First-principles data

1. AuI<sub>4</sub>Rb<sub>5</sub> (I4/mmm, no. 139): r²SCAN a-axis length 5.187 angstrom, c 36.59 angstrom, theoretical density 3.818 g/cm3, average nearest-neighbor distance 3.618 angstrom, distance from iodine to the closest atom in its first coordination shell 3.627 angstrom, maximum first-shell bond length around iodine 3.730 angstrom
2. CdZrF6 (Fm-3m): GGA-PBEsol softest optical mode frequency at q = 0 (negative if unstable) 13.87 cm^-1, ε<sub>∞</sub> (isotropic average) 2.156, direction-averaged n(0) 1.468, n<sub>e</sub> − n<sub>o</sub> 0.000
3. SO2 (P42/mbc): CHGNet 0.3.0+D3(BJ) (machine-learned potential) mean atomic volume 13.8 Å³/atom; vs measured: SO2 (Aea2): volume 18.45 Å³/atom (143 K, diffraction)
4. Bi<sub>2</sub>Ca<sub>3</sub>Se<sub>6</sub> (R-3m, no. 166): rVV10 elastic stiffness constant C<sub>13</sub> 26.91 GPa, elastic stiffness constant C<sub>33</sub> 57.47 GPa, elastic stiffness constant C<sub>44</sub> 28.74 GPa, VRH Poisson's ratio 0.246
5. V2SiMoC4 (P3m1), -1.5% biaxial strain in the (0001) plane, other dimensions held: GGA-PBEsol softest optical mode frequency at q = 0 (negative if unstable) 67.38 cm^-1
6. Au<sub>2</sub>La<sub>4</sub>O (I4/mmm, no. 139): HSE density of states within about 0.2 eV of the Fermi energy 0.699 states/eV per atom, VRH shear modulus G 24.18 GPa, isotropic Young's modulus in the Voigt–Reuss–Hill (VRH) scheme 65.04 GPa, elastic stiffness constant C<sub>11</sub> 104.6 GPa, elastic stiffness constant C<sub>12</sub> 45.06 GPa, elastic stiffness constant C<sub>13</sub> 55.76 GPa
7. PtPdTe3S (P3m1): GGA-PBEsol density of states within about 0.2 eV of the Fermi energy 0.513 states/eV per atom
8. CaO<sub>8</sub>S<sub>2</sub>Sr (R-3, no. 148): GGA-PBEsol (remark: without LO-TO splitting) maximum zone-center phonon frequency (no LO-TO splitting) 1154 cm^-1
9. ordered GaP<sub>0.6</sub>As<sub>0.4</sub> (Imm2, no. 44): WC (remark: doubtful) electron effective mass 0.08 m₀
10. BI<sub>3</sub> (P6<sub>3</sub>/m, no. 176), at 8 GPa: PET-OMat-S+D3(BJ) (machine-learned potential) mean atomic volume 26.5 Å³/atom; vs measured: BI3 (P63/m) at ambient pressure: volume 38.48 Å³/atom (diffraction)
11. MgS<sub>3</sub>TeZn<sub>3</sub> (P3m1, no. 156): evGW@r2SCAN theoretical E<sub>g</sub> 1.84 eV
12. Al<sub>2</sub>IrPt (Pmmm, no. 47): optB88-vdW density of states within about 0.2 eV of the Fermi energy 0.253 states/eV per atom, ⟨v<sub>F</sub>⟩ 8.873 10⁵ m/s
13. Ca2PbWO6 (C2/m): MACE-MPA-0 (machine-learned potential) bulk elastic modulus 103 GPa
14. Ag<sub>3</sub>Pt<sub>4</sub> (I4/mmm, no. 139): GGA-PBEsol bulk elastic modulus 199 GPa
15. InKO<sub>2</sub> (P6<sub>3</sub>/mmc, no. 194), +1% biaxial strain in the (11-20) plane: GGA-PBEsol softest optical mode frequency at q = 0 (negative if unstable) 50.02 cm^-1, ε<sub>∞</sub> (isotropic average) 3.972, direction-averaged n(0) 1.993
16. Ge<sub>2</sub>Hg<sub>2</sub>Sr (I4/mmm, no. 139), on the lattice of SrHg2In2: LAK density of states within about 0.2 eV of the Fermi energy 0.305 states/eV per atom
17. As<sub>2</sub>Ga<sub>4</sub>PSb (P-4m2, no. 115): PET-OMAD-S (machine-learned potential) mean atomic volume 23.4 Å³/atom
18. tetragonal perovskite O<sub>3</sub>RuSr (I4/mcm, no. 140), +1% biaxial strain in the (110) plane, other dimensions held: PET-OMat-S (machine-learned potential) softest optical mode frequency at q = 0 (negative if unstable) -83.79 cm^-1
19. BeHg2S3 (Imm2): GGA-PBEsol transverse wave speed c<sub>T</sub> in a polycrystalline solid 1.928 km s⁻¹, Debye temperature Θ<sub>D</sub> from the average sound velocity 234.1 K
20. LiPbRhTi (F-43m, no. 216): GGA-PBEsol total (electronic + ionic) dielectric constant 36.0
21. CsSbZn (P6<sub>3</sub>/mmc, no. 194): PET-MAD-S 1.6 (machine-learned potential) ΔE<sub>f</sub> -0.53 eV/atom
22. ilmenite-type Cl<sub>3</sub>MnNa, +3% biaxial strain in the (11-20) plane: r²SCAN (remark: without LO-TO splitting) maximum zone-center phonon frequency (no LO-TO splitting) 240 cm^-1
23. AsBaCa<sub>2</sub>P (P4mm, no. 99): GGA-PBEsol ω<sub>max</sub>(Γ) of the simulation cell 322.1 cm^-1
24. Mg<sub>2</sub>Ni<sub>3</sub>Si Laves phase: GGA-PBEsol softest optical mode frequency at q = 0 (negative if unstable) 129.1 cm^-1